DFT results

Formula & Space group & System & experiment & Method & Ionization energy [eV] \\
\hline
strontium titanium oxide(112̄0) slab & R3̄c & 2 O termination above O, from the bulk band edges & SrTiO3 (cubic perovskite, Pm-3m): ionisation energy 7.5 eV ((001) face, photoelectron spectroscopy) & r2SCAN & 6.45 \\
CdC₁₂N₂H₁₀Br₂(11̄1) slab & P1̄ & 2 H termination above CdC₁₂N₂H₆Br₂, from the bulk band edges & - & HSE06 & 6.81 \\
Ba₂O₆VZr(110) slab & I4/mmm & ZrVO₄ termination above Ba₂O₂, from the bulk band edges & - & HSE06 & 6.17 \\
InP4N7 & Pmn21 & (100) surface, ending in InN over P, from the bulk band edges & - & HSE06 & 4.89 \\
InO₉Ta₃(001) slab & P2₁/m & 2 O termination above In, from the bulk band edges & - & r2SCAN & 7.60 \\
Sb₂SnTe₄(101̄4) slab & R3̄m & Te termination above Sb, from the bulk band edges & - & r²SCAN+rVV10 & 4.57 \\
Cd₃Hg₂S₄Se(001) slab & I4̄m2 & half a layer of Hg termination above Se, from the bulk band edges & - & r²SCAN+rVV10 & 5.49 \\
BaO₄Sn₃(213̄0) slab & P6̄2c & Sn termination above Sn, SnO₂ (out of Sn₂O₂) and 2 O, from the bulk band edges & - & HSE06 & 5.32 \\
CuAu-ordered Ga₀.₅Al₀.₅N(100) slab & - & AlN termination above GaN, from the bulk band edges & - & HSE06 & 6.60 \\
AsO₆SbZn(0001) slab & P3̄1c & half a layer of Zn termination above 3 O, from the bulk band edges & - & r2SCAN & 7.97 \\
NaUO3 & Pnma & (001) surface, ending in 2 O over O, from the bulk band edges & - & HSE06 & 5.72 \\
ilmenite-type ZnGeO3 & R-3 & (10-14) surface, ending in O over 2 O, from the bulk band edges & - & HSE06 & 8.85 \\